Calculated properties

rocksalt barium oxide [Fm-3m] (uniaxial strain ε = +1.6% along [001]) was studied in rev-vdW-DF2, where its volume equals 22.2 Å³/atom. trigonal Ca$_2$F$_2$S [P-3m1] was studied in DD-r2SCANH, where its calculated band gap equals 5.91 eV. hexagonal Ga$_3$NiPt$_2$Zr$_3$ [P-62m] was studied in PET-OMat-S (machine-learned potential), where its volume equals 17.2 Å³/atom. tetragonal AlNbRh$_2$ [P4/mmm] (constrained to the MoRh$_2$Al lattice) was studied in r2SCAN, where its mean distance to the nearest neighbour equals 2.592 Å and its mean distance from the Nb site to its 12 nearest neighbours equals 2.785 Å. Within HSE06, wolframite-type gallium tantalate is found to have a calculated band gap of 5.20 eV. When GaTaO4 (P2/c) is measured, the band gap is 4.61 eV (powder, diffuse reflectance). Within vdW-DF3-opt1, trigonal Ba$_3$HfO$_9$Sn$_2$ [P-3m1] is found to have a hole mass (harmonic mean over directions) of 1.101 m_e. Within HISS, tetragonal AgInMn$_2$Te$_4$ [I-42m] is found to have a net moment of 0.00 μB/atom. tetragonal CrH$_2$Ti$_2$ [I4/mmm] was studied in SevenNet-l3i5 (machine-learned potential), where its elastic constant C44 equals 77.86 GPa, its Poisson's ratio (Hill average) equals 0.355, its longitudinal speed of sound in a polycrystal equals 6.428 km/s, its transverse speed of sound in a polycrystal equals 3.048 km/s and its elastic Debye temperature equals 467.4 K. Rb2KIrF6 [Fm-3m, cubic] was studied in PET-OMAD-S (machine-learned potential), where its volume equals 17.8 Å³/atom. Within HSEsol, tetragonal AlHg$_3$La [I4mm] (ε$_{biax}$ = +0.5% in the (001) plane) is found to have a calculated band gap of 0.00 eV. tetragonal Hg$_5$Te$_7$Zn$_2$ [I-4m2] was studied in PET-OMat-S (machine-learned potential), where its lowest optical phonon at the zone centre (negative if imaginary) equals 20.42 cm⁻¹, its mean lattice thermal conductivity at 300 K equals 1.110 W/(m K), its lattice thermal conductivity across the c axis at 300 K equals 1.298 W/(m K) and its mean lattice thermal conductivity at 300 K with a single isotope of each element equals 1.115 W/(m K). triclinic ordered Zn$_{0.25}$Cd$_{0.75}$AlAsO [P1] was studied in r2SCAN, where its mean electron mass equals 0.15 m_e. Within r2SCAN, Ga5Sc3N8 [P3m1] is found to have a hole mass (harmonic mean over directions) of 0.687 m_e. orthorhombic La$_2$MgO$_4$ [Imma] was studied in HSE06, where its energy of formation equals -3.14 eV/atom. Within EV93, AlPO2S2 [P1] is found to have a mean electron mass of 0.89 m_e. Within HSE06, BaCd2Sb2 [Fmmm] is found to have a calculated band gap of 0.00 eV. Within HSE06, hexagonal barium nickelate [P6$_3$mc] is found to have a calculated band gap of 3.24 eV. tetragonal Cs$_2$I$_2$ORb$_2$ [I4/mmm] was studied in r2SCAN, where its mean electronic relative permittivity equals 2.820 and its long-wavelength refractive index (mean over directions) equals 1.679. Within PET-MAD-S 1.6+D3(BJ) (machine-learned potential), trigonal CdHg$_2$Te$_6$Zn$_3$ [P3m1] is found to have an elastic constant C44 of 15.66 GPa, a Poisson's ratio (Hill average) of 0.323, a longitudinal speed of sound in a polycrystal of 3.235 km/s, a transverse speed of sound in a polycrystal of 1.654 km/s and an elastic Debye temperature of 175.1 K. Within PBEsol, Cu4Si [Cmmm] is found to have a density of states within about 0.2 eV of the Fermi level of 0.347 states/eV per atom, a shear modulus (Hill average) of 41.82 GPa, a Young's modulus (Hill average) of 114.3 GPa, a Drude plasma energy (mean over directions) of 7.624 eV, a resistivity times mean free path, ρλ (mean over directions) of 7.841 10⁻¹⁶ Ω m² and a Poisson's ratio (Hill average) of 0.366. orthorhombic MgPdPtSi [Pmmm] was studied in MACE-MPA-0 (machine-learned potential) (remark: without LO-TO splitting), where its top optical phonon equals 295 cm-1. Within HSE06, hexagonal CZn$_2$ [P6$_3$/mmc] (constrained to the Al$_2$C lattice) is found to have a density of states within about 0.2 eV of the Fermi level of 0.362 states/eV per atom. Within PBEsol, trigonal BeCaHSb [P3m1] is found to have a bulk modulus of 56 GPa. Within PBEsol, tetragonal KORb [P4/nmm] is found to have an energy of formation of -0.92 eV/atom.